Simulation summary

With r²SCAN, we obtain for Nb1 Tm2 Zr5 (Amm2) (remark: 4f moments left out) a total magnetic moment per atom of 0.00 μ_B/atom.
Calculations on Bi1 Ga1 Na1 Sb3 (Pnma) (temperature: 600, bands: hse06, carriers: electrons, doping: 19) with r²SCAN's bands fitted to HSE06's (with spin-orbit coupling) yield a HSE06+SOC band gap of the bands used of 0.25 eV.
Calculations on Cs2 K1 Sb1 (F4̄3m) with r²SCAN+rVV10 yield a crystallographic density D_x of 4.10 g/cm3, an energy relative to the most stable decomposition products of 12 meV per atom and an atomisation energy per atom of 1.89 eV/atom.
With HSE06, we obtain for MgZnB24C4 (Imm2) a calculated smallest direct gap of 2.36 eV.
Calculations on the Au2 Cu1 Ta1 Te4 (001) surface (P4̄2m) with r²SCAN yield a surface energy per unit area of 0.36 J/m2.
With r²SCAN+U, we obtain for Ir1 Nb1 O16 Ti6 (C2) a crystallographic density D_x of 5.36 g/cm3 and an energy relative to the most stable decomposition products of 25 meV per atom.
With r²SCAN+rVV10, we obtain for Cs4 Se7 Si4 Te3 (Cc) a modulus of elasticity in shear of 4 GPa and a Young modulus of 12 GPa.
With phonons at Γ and the response to a field (r²SCAN), we obtain for In3 Li3 Ni4 Pb1 Ti1 Zr3 (Cm) (temperature: 300, bands: hse06, carriers: electrons, doping: 19) a static relative permittivity supplied to AMSET of 32.5 and an effective polar optical phonon energy of 28 meV.
Calculations on C4 Ge1 Li4 (P2₁/m) with PBEsol yield a volume of 12.6 Å3/atom.
With PBEsol, we obtain for Nb4 O7 Ta6 (P4/mmm) a crystallographic density D_x of 11.72 g/cm3, an energy relative to the most stable decomposition products of 24 meV per atom and a DOS at the Fermi level of 0.38 per eV per atom.
With HSE06, we obtain for F8 O1 S1 (Cm) a calculated band gap of 6.32 eV.
Calculations on Br4 Sb1 (Cmmm) with r²SCAN+rVV10 yield a crystallographic density D_x of 4.63 g/cm3, an atomisation energy per atom of 2.23 eV/atom and a DOS at the Fermi level of 0.207 per eV per atom.
With r²SCAN, we obtain for the Be3 Mn1 Ni4 (103) surface (P4/mmm) a surface energy per unit area of 2.52 J/m2.
Calculations on ZnSb2O6 (P42/mnm) (temperature: 300) with Boltzmann equation in PET-MAD, on a structure that the potential relaxed and DFT didn't yield an average lattice thermal conductivity at 300 K from the Boltzmann transport equation with a machine-learned potential of 18.13 W/(m K), a lattice thermal conductivity along the most conductive direction at 300 K from the Boltzmann transport equation with a machine-learned potential of 18.17 W/(m K), a lattice thermal conductivity along the least conductive direction at 300 K (BTE, machine-learned potential) of 18.05 W/(m K), a κ_ph anisotropy ratio (max/min, 300 K, MLFF + BTE) of 1.01, a MLIP-BTE average κ_lat at 300 K with no isotope scattering of 18.54 W/(m K) and a mean ratio of phonon linewidth to phonon frequency at 300 K from the Boltzmann equation with MLIP force constants of 1.09 %.
With r²SCAN, we obtain for Mg4P6N12Te (I-43m) a modulus of elasticity in shear of 75 GPa and a Young modulus of 193 GPa.
Calculations on the Cd1 O5 Ti2 (111) surface (Cmcm) with r²SCAN yield a surface energy per unit area of 0.91 J/m2.
Calculations on the Al1 In1 Na2 Sn4 (110) surface (P2₁) with r²SCAN+rVV10 (remark: may be polar) yield a surface energy per unit area of 0.68 J/m2.
With rev-vdW-DF2, we obtain for YSi2 (P6/mmm) a heat of formation of -0.55 eV/atom.
With LDA, we obtain for Al1 Sn1 Sr1 (P6₃mc) a heat of formation of -0.47 eV/atom.
With r²SCAN+rVV10, we obtain for Sc1 Te3 (Cmcm) a total magnetic moment per atom of 0.00 μ_B/atom.
With r²SCAN, we obtain for low-temperature phase MnBi (P63/mmc) a largest atomic magnetic moment of 4.13 μ_B, a μ_0M_s of 0.95 T, an unsigned degree of spin polarisation at E_F of 24 % and an energy gain of the FM state over the most stable alternative spin configuration of 98 meV per magnetic atom. Experiment gives it an ordered moment of 3.5 μB (single crystal, for Mn, 300 K, single-crystal neutron diffraction) and a saturation magnetisation of 0.779 T (NiAs type, 290 K).
Calculations on chalcostibite-type copper antimony diselenide with r²SCAN+rVV10 yield a volume of 23.4 Å3/atom.
With r²SCAN, we obtain for Hf5CuSb3 (P63/mcm) a total magnetic moment per atom of 0.00 μ_B/atom.
Calculations on SiAsS (P-1) with r²SCAN+rVV10 yield a crystallographic density D_x of 3.22 g/cm3, an energy relative to the most stable decomposition products of 67 meV per atom and an atomisation energy per atom of 4.01 eV/atom.